Calculated properties

Calculations on Ba2TiPbO6 (P4/mmm) with PBEsol (remark: doubtful: the gap is so narrow that the bands may be crossed or inverted) yield a calculated band gap of 0.12 eV. With PBEsol+D3, we obtain for InGa4PAs4 (Cm) a calculated band gap of 0.48 eV. Calculations on NaCl-type gallium(III) nitride with PBE0@PBE yield a calculated band gap of 2.40 eV. Experimentally, GaN (P63mc) has a band gap of 3.42 eV (direct). Calculations on WRuIr2O8 (Cmmm) (-1% biaxial strain in the (010) plane) with PBE yield a calculated band gap of 0.00 eV. With LDA, we obtain for CrTaN2 (P4/mmm) (spins ferromagnetic) a calculated band gap of 0.00 eV. Calculations on ZrVF6 (I4/mmm) with PBEsol yield a calculated band gap of 1.02 eV. With PBEsol, we obtain for CdZn3O4 (P3m1) (remark: doubtful: the gap is so narrow that the bands may be crossed or inverted) a calculated band gap of 0.11 eV. When CdZn3O4 (alloy, P63mc) is measured, the band gap is 2.46 eV (film, near-band-edge luminescence). Calculations on GeBi2SeTe3 (R3m) with WC yield a calculated band gap of 0.31 eV. With HSE06@PBE, we obtain for cesium tetrachloromercurate (P2_1) (-0.8% equibiaxial strain in (010)) a calculated band gap of 4.38 eV. With AM05, we obtain for delta-LiV2O5 (Cmcm) a calculated band gap of 0.00 eV. With WC, we obtain for Ru3Rh (P-6m2) (-1% equibiaxial strain in (0001)) a calculated band gap of 0.00 eV. With LDA, we obtain for rock salt aluminum nitride a calculated band gap of 4.77 eV. When AlN (P63mc) is measured, the band gap is 6.28 eV. With PBE0, we obtain for HfZr3O8 (Pmmm) a calculated band gap of 5.75 eV. Calculations on SrAl2ZrO6 (P4/mmm) with HSE03 yield a calculated band gap of 2.82 eV. With PBE, we obtain for cobalt(II) carbonate (R-3c) ((10-10)-layered antiferromagnetic order) (remark: doubtful) a calculated band gap of 0.48 eV. With LDA, we obtain for GeSe2 (Fdd2) (+2.25% biaxial strain in the (001) plane) a calculated band gap of 1.25 eV. As measured, unstrained GeSe2 (amorphous) has an optical gap of 2.2 eV (optical absorption). Calculations on a sheet of HAlO2 (+1.2% uniaxial strain in its plane, at right angles to a shortest lattice vector) with HSEsol (remark: doubtful: the run may have ended in a false, metastable or unconverged electronic or spin state) yield a calculated band gap of 5.86 eV. Calculations on HfTi7Si7Ge (Pm) (at 1.5 GPa) with WC yield a calculated band gap of 0.00 eV. Calculations on t-hafnia with GW (G0W0@PBE) yield a calculated band gap of 6.15 eV. Experiment gives HfO2 (monoclinic, P21/c) a band gap of 5.7 eV. With PBEsol, we obtain for Ga5AlP6 (Cm) (+2% equibiaxial strain in (001)) a calculated band gap of 1.22 eV. With HSE06, we obtain for gadolinium scandate (P3m1) (remark: doubtful: the step to a band edge, which was taken from another method's bands, may not hold here) a calculated band gap of 5.44 eV. Calculations on SnSi7 (Pm) with HSEsol yield a calculated band gap of 0.42 eV. With HSE06@PBE, we obtain for CsKTeCl6 (F-43m) (+2% [110] uniaxial strain) a calculated band gap of 3.46 eV. With HSE06@PBE, we obtain for CdZn3S4 (Amm2) a calculated band gap of 2.93 eV. In the lab, Cd0.25Zn0.75S (alloy, P63mc) shows a band gap of 3.2 eV (film, optical absorption).